First-principles data

TlCuSe2 in I-42d
functional: DFT-PBEsol
mean atomic volume: 25.1 Å3/atom
experiment: volume 24.81 Å³/atom (diffraction)

BaTeS3 in Pnma
functional: DFT-r2SCAN
magnetic moment per atom: 0.00 Bohr magnetons per atom

K2NaAlO3 in C2/m, (110)-oriented surface
functional: DFT-r2SCAN
surface energy γ: 0.63 J/m2

ordered InSb0.5As0.5 in P-4m2, (100)-oriented surface
functional: r2SCAN+rVV10
surface energy γ: 0.59 J/m2

Ruddlesden–Popper Ba3Zr2O7
functional: DFT-r2SCAN
mean sound velocity (Debye average): 3.77 km s⁻¹
fastest elastic wave speed in any crystal direction: 6.54 km s⁻¹
speed of the slowest acoustic mode in its slowest direction: 3.01 km s⁻¹
polycrystalline specific acoustic impedance ρv_L: 36.9 MRayl
Cahill minimum thermal conductivity κ_min at 300 K: 0.98 W/m·K

HfNbC2 in R-3m
functional: DFT-r2SCAN
shear modulus: 208 GPa
Young's modulus (Y): 501 GPa

high-temperature LaIr2Si2
functional: DFT-r2SCAN
formation enthalpy: -1.10 eV/atom

CoScTe in F-43m
functional: DFT-r2SCAN
energy of the PbFCl-type phase relative to this phase: 193 meV atom⁻¹